DFT-HSE06 gives AuAgCuZn [No. 216] a density of states N(E) averaged over approximately E_F ± 0.2 eV of 0.231 states/eV per atom and an average v_F of 15.14 10⁵ m/s.
DFT (LDA) gives NbPdSi [No. 189] a density of states N(E) averaged over approximately E_F ± 0.2 eV of 0.850 states/eV per atom.
r²SCAN+SOC predicts that ZrMoSi [No. 69] has a density of states N(E) averaged over approximately E_F ± 0.2 eV of 0.669 states/eV per atom.
DFT-PBEsol gives NaIr₃B [No. 191] a density of states N(E) averaged over approximately E_F ± 0.2 eV of 0.872 states/eV per atom.
DFT (LDA) predicts that CaScPt2Al [I-4m2] has a density of states N(E) averaged over approximately E_F ± 0.2 eV of 0.560 states/eV per atom.
r²SCAN+rVV10 predicts that Ir2CoAl3 [P4/mmm] has a density of states N(E) averaged over approximately E_F ± 0.2 eV of 0.177 states/eV per atom, a spin polarisation in the vicinity of the Fermi level of 36.09 % and a largest atomic spin magnetic moment of 0.696 μB.
SCAN+rVV10 gives Ba₂NaIn [No. 225] a density of states N(E) averaged over approximately E_F ± 0.2 eV of 0.970 states/eV per atom and an average v_F of 2.605 10⁵ m/s.
DFT-r2SCAN gives copper dialuminide [No. 71] a density of states N(E) averaged over approximately E_F ± 0.2 eV of 0.326 states/eV per atom and an average v_F of 11.13 10⁵ m/s.
DFT-HSE06 predicts that hexagonal zirconium monophosphide has a density of states N(E) averaged over approximately E_F ± 0.2 eV of 0.242 states/eV per atom.
r²SCAN+D3(BJ) gives LaZnSi [No. 47] a density of states N(E) averaged over approximately E_F ± 0.2 eV of 0.589 states/eV per atom.
PBEsol+SOC predicts that MnAlH6 [R-3] has a density of states N(E) averaged over approximately E_F ± 0.2 eV of 0.436 states/eV per atom, a largest atomic spin magnetic moment of 2.146 μB and a largest single-atom μ_orb (magnitude) of 0.058 μB.
DFT-HSE06 predicts that BaSrPdGa [No. 160] (under 2 GPa) has a density of states N(E) averaged over approximately E_F ± 0.2 eV of 0.823 states/eV per atom and an average v_F of 3.933 10⁵ m/s.
MGGAC predicts that Ge₃SnTe₄ [No. 121] (in the unit cell of Cd₃SnTe₄) has a density of states N(E) averaged over approximately E_F ± 0.2 eV of 0.200 states/eV per atom.
HSE06+D3(BJ) gives HfZrSe2Te2 [Pm] a density of states N(E) averaged over approximately E_F ± 0.2 eV of 0.091 states/eV per atom.
DFT-HSE06 gives Ta₂SiC [No. 44] (in the unit cell of W₂SiC) a density of states N(E) averaged over approximately E_F ± 0.2 eV of 0.181 states/eV per atom and an average v_F of 4.118 10⁵ m/s.
r²SCAN+rVV10 gives NbGa [No. 65] a density of states N(E) averaged over approximately E_F ± 0.2 eV of 0.403 states/eV per atom and an average v_F of 5.798 10⁵ m/s.
OFR2 gives Mg₃Rh₂Ir [No. 65] a density of states N(E) averaged over approximately E_F ± 0.2 eV of 0.730 states/eV per atom.
DFT (LDA) gives rock-salt InP [Fm-3m] (-1% biaxial strain in the (110) plane) a density of states N(E) averaged over approximately E_F ± 0.2 eV of 0.507 states/eV per atom, an average v_F of 7.868 10⁵ m/s, a ΔE vs. the undeformed cell of 2.281 meV per atom and an average of the two in-plane principal stresses (tension taken as positive) of -1.744 GPa.
vdW-DF3-opt1 predicts that Hf₂TiSe₆ [No. 148] ((0001) biaxial strain, ε = -3%) has a density of states N(E) averaged over approximately E_F ± 0.2 eV of 0.172 states/eV per atom.
MS1 gives BaAl [No. 63] (remark: doubtful: it relaxed to a cell whose proportions differ from the given one's by over 8%) a density of states N(E) averaged over approximately E_F ± 0.2 eV of 1.068 states/eV per atom and an average v_F of 2.335 10⁵ m/s.
DFT-HSE06 predicts that BaCuSn [No. 187] (in the unit cell of BaAuSn) has a density of states N(E) averaged over approximately E_F ± 0.2 eV of 0.418 states/eV per atom and an average v_F of 5.418 10⁵ m/s.
TPSS predicts that NbWMo₄ [No. 35] has a density of states N(E) averaged over approximately E_F ± 0.2 eV of 0.518 states/eV per atom.
r²SCAN+rVV10 gives Co₂ZrGe₂ [No. 139] ((110) biaxial strain, ε = +0.8%) a density of states N(E) averaged over approximately E_F ± 0.2 eV of 0.520 states/eV per atom, a ΔE vs. the undeformed cell of 2.057 meV per atom and an average of the two in-plane principal stresses (tension taken as positive) of 2.814 GPa.
WC gives ScCdNi4 [F-43m] (+2% uniaxial strain along [001]) a density of states N(E) averaged over approximately E_F ± 0.2 eV of 0.702 states/eV per atom, a ΔE vs. the undeformed cell of 2.923 meV per atom and an axial stress under uniaxial loading (tensile positive) of 3.385 GPa.
HISS gives SrAuGe₃ [No. 107] a density of states N(E) averaged over approximately E_F ± 0.2 eV of 0.173 states/eV per atom.
DFT-r2SCAN gives PdNi2Sn4 [R-3m] (at 4 GPa) a density of states N(E) averaged over approximately E_F ± 0.2 eV of 0.313 states/eV per atom.
PBEsol+SOC predicts that D019 Fe3Sn [P63/mmc] has a density of states N(E) averaged over approximately E_F ± 0.2 eV of 0.649 states/eV per atom, a largest atomic spin magnetic moment of 2.360 μB and a largest single-atom μ_orb (magnitude) of 0.068 μB. Measurements on Fe3Sn (P63/mmc) find an ordered moment of 2.27 μB (single crystal, for Fe, 2 K, SQUID saturation magnetisation per Fe).
optB88-vdW predicts that TiZrTaSe₆ [No. 156] ((0001) biaxial strain, ε = -0.75%) has a density of states N(E) averaged over approximately E_F ± 0.2 eV of 0.396 states/eV per atom.
DFT (LDA) predicts that Ag₃CuAu₂Sn₂ [No. 38] has a density of states N(E) averaged over approximately E_F ± 0.2 eV of 0.270 states/eV per atom.
DFT-HSE06 gives WCu2 [I4/mmm] a density of states N(E) averaged over approximately E_F ± 0.2 eV of 0.429 states/eV per atom and an average v_F of 6.386 10⁵ m/s.
DFT-r2SCAN gives AgCu₂Al₂ [No. 8] a density of states N(E) averaged over approximately E_F ± 0.2 eV of 0.169 states/eV per atom, an unscreened plasma energy averaged over polarisation directions of 6.475 eV and an orientationally averaged ρλ figure of merit of 14.13 10⁻¹⁶ Ω m².
DFT-r2SCAN gives Ta₇In [No. 225] (remark: doubtful: the average over energy may be far from the value at the Fermi level itself, and can even change the other way) a density of states N(E) averaged over approximately E_F ± 0.2 eV of 1.096 states/eV per atom.